1. rutile-type MnF2, ε_biax = +3.6% in the (001) plane: HSE03 (remark: not the ground state) theoretical band gap 3.64 eV; vs lab value: unstrained MnF2 (rutile, P42/mnm): band gap = 9.0 eV
2. monoclinic TaNbN (Cm), +1.6% uniaxial deformation along [100], cell otherwise fixed: DFT (PBE) theoretical band gap 0.00 eV
3. SnO, 2D form: DFT (PBE) theoretical band gap 3.00 eV
4. trigonal ordered GaSe0.75S0.25 (P3m1): PBE0@PBE theoretical band gap 2.57 eV
5. trigonal PbCd2ZnSe4 (P3m1), at 6 GPa: GLLB-SC theoretical band gap 2.06 eV
6. GeTaCSn (Pmm2): LAK theoretical band gap 0.00 eV
7. VO2(B), -3% strain applied along the [100] axis: DFT (LDA) theoretical band gap 0.00 eV; vs lab value: VO2 (C2/m): band gap = 0.6 eV (give or take 0.1, in a phase that strain holds, at an unstated temperature, by infrared spectroscopy and ellipsometry, on a twinned crystal)
8. rhombohedral Ag6InAuS4 (R-3): DFT (PBE) theoretical band gap 0.63 eV
9. rhombohedral ordered AlAs0.5Sb0.5 (R3m), ε_biax = +0.8% in the (10-10) plane: HSE06@PBE theoretical band gap 0.88 eV
10. hexagonal InCoO3 (P63/mmc): PW91 theoretical band gap 0.00 eV
11. TiO2-II (Pbcn): HSEsol theoretical band gap 4.07 eV; vs lab value: TiO2 (Pbcn): optical gap = 3.18 eV (nanostructure, roughly, taken as an indirect gap, at an unstated temperature, by EELS and diffuse reflectance, on a nanocrystalline powder)
12. hexagonal ordered W0.5Mo0.5Se2 (P-6m2), ε_biax = -0.8% in the (0001) plane: GFN1-xTB (tight binding) theoretical band gap 1.13 eV; vs lab value: W0.5Mo0.5Se2 (monolayer, P63/mmc): optical gap = 1.57 eV (monolayer, 300 K, photoluminescence)
13. trigonal ordered Al0.25Ga0.75N (P3m1): DFT (PBEsol) theoretical band gap 2.31 eV; vs lab value: Al0.25Ga0.75N (alloy, amorphous): optical gap = 4.1 eV (film, from transmission cutoff near 300 nm, UV-visible transmission)
14. trigonal NbWAl10 (P312): DFT (r2SCAN) theoretical band gap 0.00 eV
15. monoclinic SnSi2 (C2/m): HSEsol theoretical band gap 0.76 eV
16. tetragonal MgSnP2 (I-42d): DFT (r2SCAN) theoretical band gap 1.80 eV
17. monoclinic Te2As2S (C2/m), ε_biax = +1.2% in the (100) plane: PBE0@PBE (remark: doubtful: the step to a band edge, which was taken from another method's bands, may not hold here) theoretical band gap 1.10 eV
18. Sr2AlTaO6 (P4/mmm), +1.5% biaxial strain in the (110) plane, other dimensions held: DFT (PBEsol) theoretical band gap 1.09 eV
19. graphite (C) (P63/mmc), -0.5% biaxial strain in the (0001) plane: hybrid DFT (HSE06) theoretical band gap 0.00 eV; vs lab value: unstrained C (graphite, P63/mmc): band gap = 0.0 eV (0 K)
20. monoclinic ordered Ti0.5Hf0.5SSe (P2/m): DFT (LDA) theoretical band gap 0.00 eV
21. orthorhombic MgH2 (Imma), initial symmetry C2/m: LAK theoretical band gap 3.13 eV
22. monoclinic GaAlO3 (Cm), (001)-plane biaxial strain: +2%, cell clamped out of plane: PBE+D3(BJ) theoretical band gap 2.92 eV; vs lab value: GaAlO3 (alloy, R-3c): band gap = 6.45 eV (film, XPS energy-loss onset)
23. 3C-SiC (F-43m), ε_biax = +3% in the (111) plane: hybrid DFT (HSE06) theoretical band gap 2.07 eV; vs lab value: unstrained SiC (cubic 3C zincblende, F-43m): band gap = 2.4 eV
24. monoclinic Al6Se7 (P21/m), at the lattice parameters of In6Se7: hybrid DFT (HSE06) theoretical band gap 0.94 eV
25. Ga5AlAs6 (P3m1), +2.4% biaxial strain in the (0001) plane, other dimensions held: HSE06@PBE theoretical band gap 0.83 eV
26. monoclinic TiPt7Si5Ge3 (Pm), +2.25% uniaxial deformation along [100], cell otherwise fixed: DFT (PBEsol) theoretical band gap 0.00 eV
27. tetragonal Zr4CSb4 (I4/mmm), at the lattice parameters of Zr4CAs4: HSEsol theoretical band gap 0.00 eV
28. ZrTaTi2Si4 (Pmm2), at 9 GPa: DFT (PBE) theoretical band gap 0.00 eV
29. orthorhombic ordered Zr0.5Ti0.5N (Cmmm), ε_biax = +0.5% in the (010) plane: DFT (r2SCAN) theoretical band gap 0.00 eV
30. monoclinic ZrTe3 (P21/m): r²SCAN+rVV10 theoretical band gap 0.00 eV; vs lab value: band gap = 0 eV (monoclinic, a metal, no gap)
31. cubic CaZrO3: revPBE theoretical band gap 3.32 eV
32. hexagonal TiOs2 (P63/mmc), at the lattice parameters of ZrOs2: DFT (LDA) theoretical band gap 0.00 eV